Task: estimate the LDA result for monoclinic ordered Hf0.75Ti0.25Se2 [C2/m].
Answer: average volume per atom 22.6 Å3/atom

Task: estimate the PBEsol result for rhombohedral ordered Sn0.3Ge0.6Si0.1 [R3m] (under biaxial strain of +1% in the (0001) plane).
Answer: density of states within about 0.2 eV of the Fermi energy 0.055 states/eV per atom, strain energy per atom 1.923 meV/atom and avg. in-plane stress (+ = tension) 1.298 GPa

Task: estimate the PBE result for orthorhombic Mn2FeCo3Ni6 [Pmm2] (under biaxial strain of +0.8% in the (001) plane).
Answer: net spin moment 1.42 μB/atom

Q: What does PBE0@PBE give for trigonal ordered MoS1.5Se0.5 [P3m1] (under uniaxial strain of +3.6% in the [11-20] direction)?
A: The computed lowest direct band-gap energy E_dir is 2.437 eV.

Q: What does PBEsol give for Mo6PtAl [Pm-3]?
A: The density of states within about 0.2 eV of the Fermi energy is 0.517 states/eV per atom.

Task: estimate the revPBE+D3(BJ) result for cubic germanium nitride [I-43d].
Answer: lowest zone-centre optic mode frequency (negative when imaginary) 135.1 cm^-1

Task: estimate the PBEsol result for rhombohedral ordered CdS0.2Te0.8 [R3m].
Answer: lattice parameter a 4.501 Å, lattice constant c 55.09 Å, density ρ 5.693 g/cm³ and avg. NN distance rNN 2.723 Å

Task: estimate the rigid-ion Morse (force field) result for monoclinic ordered Ge0.25Si0.75O2 [C2].
Answer: bulk modulus B 9 GPa

Task: estimate the PBE result for hexagonal Tm3Ni13B2 [P6/mmm].
Answer: formation energy per atom -0.45 eV per atom

Task: estimate the GW (G₀W₀@PBEsol) result for Ga2AlP3 [I-4m2] (-0.8% biaxial strain in the (001) plane).
Answer: computed lowest direct band-gap energy E_dir 2.565 eV

Task: estimate the SCAN result for cubic MnCo [Pm-3m] (under biaxial strain of -1.5% in the (111) plane).
Answer: average volume per atom 11.2 Å3/atom

Task: estimate the PBE result for rhombohedral ordered K0.5Li0.5Br0.5I0.5 [R3m] (at 1.5 GPa).
Answer: computed Eg 3.74 eV

Q: What does PBE+U give for monoclinic Eu2BN2I [P21/m]?
A: The average volume per atom is 24.1 Å3/atom.

Q: What does PET-OMat-S (machine-learned potential) give for trigonal MnPt2Co [P3m1] (remark: not the ground state)?
A: The formation energy per atom is -0.04 eV per atom.

Q: What does PBEsol give for K4TiSe4 [P-43m]?
A: The density ρ is 3.006 g/cm³, the avg. NN distance rNN is 2.782 Å, the lattice parameter a is 6.599 Å and the mean distance between the potassium site and the 10 closest atoms is 3.551 Å.

Task: estimate the TPSS result for monoclinic ordered NiSi0.25Ge0.75 [Pm] (under biaxial strain of +2% in the (001) plane).
Answer: density of states within about 0.2 eV of the Fermi energy 0.284 states/eV per atom

Q: What does PBEsol0 give for SiGe [P3m1] (-1% biaxial strain in the (10-10) plane)?
A: The computed lowest direct band-gap energy E_dir is 2.075 eV.

Task: estimate the r²SCAN result for trigonal Ti3Ta3C4Si2 [P3m1].
Answer: density of states within about 0.4 eV of the Fermi energy 0.347 states/eV per atom

Q: What does GW (G₀W₀@PBE) give for trigonal In2AlP2As [P3m1] (under biaxial strain of -3% in the (0001) plane)?
A: The computed Eg is 1.46 eV.

Q: What does PBE give for a 2D form of WVS4 (strained -3% along both in-plane axes)?
A: The work function is 5.76 eV.

Q: What does PBEsol give for wurtzite beryllium telluride (-2.25% biaxial (0001) strain at constant perpendicular cell length)?
A: The static εr is 8.4.

Q: What does LDA give for SnGeSeTe [Pm]?
A: The computed Eg is 0.21 eV.

Q: What does PBE give for a 2D form of VSSe (keeping the MoSSe lattice)?
A: The computed Eg is 0.00 eV.

Q: What does PBEsol give for hexagonal sodium peroxide [P-62m]?
A: The static εr is 5.8.

Q: What does PW91 give for cubic CsRbPbCl6 [F-43m]?
A: The computed lowest direct band-gap energy E_dir is 1.317 eV.

Q: What does PBEsol give for tetragonal Ag2Li2OI2 [I4/mmm]?
A: The average volume per atom is 20.6 Å3/atom.

Task: estimate the PBEsol result for hexagonal EuCuP [P63/mmc].
Answer: net spin moment 2.33 μB/atom

Task: estimate the PBEsol result for GaAlP2 [P3m1] (at 1 GPa).
Answer: static εr 11.5

Q: What does PET-OMat-S (machine-learned potential) give for trigonal MgCuO2 [P3m1]?
A: The C11 is 127.2 GPa, the C12 is 143.1 GPa, the C13 is 97.45 GPa, the C33 is 256.6 GPa and the C44 is 70.67 GPa.

Task: estimate the PBEsol result for TaSi5C3Ge3 [Pm].
Answer: density ρ 5.479 g/cm³, avg. NN distance rNN 2.048 Å, lattice parameter a 7.143 Å, lattice parameter b 3.018 Å, lattice constant c 8.222 Å and angle β between the conventional lattice vectors a and c 100.3 deg

Task: estimate the HSE06@PBE result for tetragonal silica [I-4] (under biaxial strain of -1.5% in the (110) plane).
Answer: computed lowest direct band-gap energy E_dir 7.538 eV
Experimentally, unstrained SiO2 (P42/mnm) has an optical gap of 8.75 eV (single crystal, 290 K, optical absorption threshold).

Q: What does SevenNet-l3i5 (machine-learned potential) give for TiMoN [I41md] (+0.8% biaxial strain in the (001) plane)?
A: The strain energy per atom is 2.100 meV/atom and the avg. in-plane stress (+ = tension) is 3.349 GPa.